Calculated properties

Compound & Symmetry & System & experiment & Method & Remark & Result \\
\hline
CaCuSi & P63/mmc & - & - & PBEsol & - & logarithmically averaged phonon energy ħω_log 17.0 meV; clean-limit London penetration depth 45 nm; superconducting coherence length in the clean limit 581 nm; spread of SC gap Δ(k) over the FS 79 %; λ⟨ω²⟩ 193 meV² \\
CaZnSi & F-43m & - & - & HSE06 & - & theoretical band gap 0.00 eV \\
orthorhombic SrPtP$_{2}$ & No. 63 & - & - & PET-OMAD, quasi-harmonic to first order (on a structure that the potential relaxed and DFT didn't) & - & MLIP-predicted CLTE at T = 300 K, averaged over the three axes 12.4 ppm/K; average Grüneisen parameter at 300 K from a machine-learning potential 1.15; linear thermal expansion coefficient along the a axis at 300 K from a machine-learning potential -1.8 ppm/K; b-axis CTE at 300 K (ML potential) 28.1 ppm/K; MLIP-predicted c-axis CTE at 300 K 10.8 ppm/K \\
orthorhombic antiperovskite Ca$_{3}$AsN & - & - & volume 21.59 Å³/atom (diffraction) & r²SCAN & - & atomic volume 21.3 Å^3/atom \\
monoclinic Li$_{2}$PtP$_{2}$ & No. 14 & - & - & r²SCAN+rVV10 & - & total magnetic moment per atom 0.00 μ_B/atom \\
MgSb2O6 & P42/mnm & - & - & r²SCAN & without LO-TO splitting & highest-frequency Γ mode without LO–TO splitting 799 1/cm \\
trigonal Th$_{2}$CO$_{2}$ & No. 164 & - & - & r²SCAN & - & total magnetic moment per atom 0.00 μ_B/atom \\
orthorhombic Cs$_{2}$PoS$_{2}$ & No. 71 & - & - & r²SCAN & - & total magnetic moment per atom 0.00 μ_B/atom \\
EuPt4B & P6/mmm & - & - & r²SCAN & - & total magnetic moment per atom 1.11 μ_B/atom \\
tetragonal Tl$_{3}$HgBr$_{5}$ & No. 123 & - & - & r²SCAN, of the electrons alone & - & birefringence Δn 0.075; refractive index n 2.368 \\
high-temperature tetragonal NbO(PO$_{4}$) & - & temperature: 600 & - & r²SCAN & - & r2SCAN Boltzmann-transport lattice thermal conductivity κ$_{l}$ along the best-conducting direction at 600 K 6.45 W m⁻¹ K⁻¹; isotropic average of the lattice thermal conductivity tensor at 600 K without isotopic disorder (phonon Boltzmann equation, r2SCAN meta-GGA) 6.01 W m⁻¹ K⁻¹; four-phonon scattering rate of heat-carrying phonons normalized to their total rate at 600 K (Boltzmann equation, r2SCAN functional) 22 %; phonon mean free path at 50% cumulative lattice thermal conductivity at 600 K (BTE, r2SCAN) 7.2 nm \\
rhombohedral Na$_{5}$LiAl$_{2}$F$_{12}$ & No. 146 & - & - & r²SCAN & - & theoretical density 2.99 g/cc; formation energy with respect to competing phases 17 meV atom⁻¹; crystal binding energy relative to isolated atoms 4.64 eV per atom \\
tetragonal TaWSe & No. 129 & - & - & r²SCAN & - & total magnetic moment per atom 0.00 μ_B/atom \\
monoclinic Na$_{2}$BeF$_{4}$ & No. 14 & - & volume 12.51 Å³/atom (diffraction) & r²SCAN & - & atomic volume 11.0 Å^3/atom \\
Cu2IBr & P-4m2 & - & - & rev-vdW-DF2 & - & theoretical density 5.51 g/cc; formation energy with respect to competing phases 43 meV atom⁻¹ \\
Y2BP7O22 & R3c & - & - & r²SCAN & - & formation energy from the elements -2.65 eV per atom \\
trigonal CuAuSn$_{2}$ & No. 164 & - & - & r²SCAN & - & r2SCAN square-wire resistivity ρ (w = 8 nm, T = 300 K) 19.6 micro-ohm cm \\
tetragonal YAgBi$_{2}$ & No. 129 & - & - & PBEsol with the coupling to phonons & - & γ 3.51 mJ/(mol K²) \\
trigonal Na$_{3}$Sb(AsF$_{6}$)$_{2}$F$_{6}$ & No. 149 & - & - & r²SCAN, for one domain at 0 K & - & absolute value of the piezoelectric charge constant d$_{33}$ along the c axis 0.0 pC/N \\
double perovskite Ca$_{2}$AlTaO$_{6}$ & - & - & - & r²SCAN & - & relative coherence contribution to the lattice thermal conductivity at 300 K (r2SCAN) 9 %; max/min LTC anisotropy at 300 K (DFT-r2SCAN + BTE) 1.11; smallest eigenvalue of the κ$_{L}$ tensor at 300 K (r2SCAN-BTE) 6.17 W m⁻¹ K⁻¹; mean phonon Γ/ω (r2SCAN, 300 K) 1.8 %; r2SCAN Boltzmann-transport lattice thermal conductivity κ$_{l}$ along the best-conducting direction at 300 K 6.84 W m⁻¹ K⁻¹; phonon mean free path at 50% cumulative lattice thermal conductivity at 300 K (BTE, r2SCAN) 36.9 nm \\
rhombohedral Co$_{3}$CrO$_{4}$(OH)$_{4}$ & No. 160 & - & - & r²SCAN+rVV10 & - & atomic volume 7.8 Å^3/atom \\
tetragonal TeI$_{2}$Br & No. 113 & - & - & r²SCAN+D4 & - & formation energy from the elements -0.16 eV per atom \\
Lu2PtSi & Fm-3m & - & - & r²SCAN, for the best-conducting or the mean polarisation & above a zero of ε1 at 2.14 eV that is too damped to count & ħω_p of the lowest plasmon (most conductive polarisation or polarisation average) 15.45 eV \\
orthorhombic LaAlGeSe$_{4}$ & No. 40 & - & - & r²SCAN & - & theoretical density 4.86 g/cc; formation energy with respect to competing phases 32 meV atom⁻¹; crystal binding energy relative to isolated atoms 4.32 eV per atom \\